Simulation summary

## AgHg2GaS4 (I-42m)
r2SCAN results
calculated band gap: 0.5 eV

## Nb2Tl4O7 (#164)
r2SCAN results
calculated band gap: 2.8 eV

## β-trilithium tantalate (#15)
HSE06 results
calculated band gap: 6.2 eV
experiment: smallest direct gap = 4.85 eV (diffuse reflectance)

## MgLu2S4 thiospinel
HSE06 results
calculated band gap: 2.9 eV

## Sn2InI5 (#140)
DD-r2SCANH with spin-orbit coupling results
calculated band gap: 1.9 eV

## K2Zn3S4 (Ibam)
HSE06 results
calculated band gap: 3.8 eV
experiment: K2Zn3S4 (P2/c): band gap = 3.7 eV (powder, diffuse reflectance)

## Al10Si2O19 (#6)
HSE06 results
calculated band gap: 5.8 eV

## AlTa2O6 (Cmmm), no spin
HSE06 results
calculated band gap: 1.3 eV